With HISS, we obtain for Ni₂YbAs₂ (space group Fmmm) an atomic volume of 16 A^3/atom. Calculations on Pb₃S₂Se (space group Immm) with r2SCAN yield an atomic volume of 28 A^3/atom. With r2SCAN, we obtain for Ba3Sr2CaPd3Ag3 (space group C2) an atomic volume of 31 A^3/atom. With PBEsol, we obtain for Sn₄Ge₆SiC (space group Cm) an atomic volume of 24 A^3/atom. With PET-OMat-S (machine-learned potential), we obtain for GaPdY₂ (space group P4/mmm) an atomic volume of 22 A^3/atom. Calculations on CdBr₂ (space group C2/m) with HSE06+D3 yield an atomic volume of 30 A^3/atom. Calculations on Sn₄NiPd (space group P2₁/c) with PBEsol yield an atomic volume of 21 A^3/atom. Calculations on ordered Cd₀.₅Zn₀.₅S (space group Pmc2₁) with MACE-MPA-0 (machine-learned potential) yield an atomic volume of 23 A^3/atom. Calculations on WNb₂TaS₂O₆ (space group Cm) with r²SCAN+D3(BJ) yield an atomic volume of 14 A^3/atom. With PBEsol, we obtain for Er₂Mg (space group I4/mmm) an atomic volume of 29 A^3/atom. With MS1, we obtain for SrAgSbSe3 (space group P21/m) an atomic volume of 27 A^3/atom. With rev-vdW-DF2, we obtain for Si4Se3S (space group P1) an atomic volume of 24 A^3/atom. Calculations on inverse Heusler AlFeMn₂ (space group F-43m) with PBEsol (remark: doubtful) yield an atomic volume of 11 A^3/atom. With MACE-MPA-0+D3(BJ) (machine-learned potential), we obtain for ZnBeTe₂ (space group Pna2₁) an atomic volume of 25 A^3/atom. Measurements on GaAsO4 (P3121) find a volume of 13.63 Å³/atom (293 K, diffraction). With PBEsol, we obtain for GaAsO4 (space group C2221) an atomic volume of 15 A^3/atom. With PET-OMat-S (machine-learned potential), we obtain for RhPt2Zn3 (space group P4/mmm) an atomic volume of 14 A^3/atom.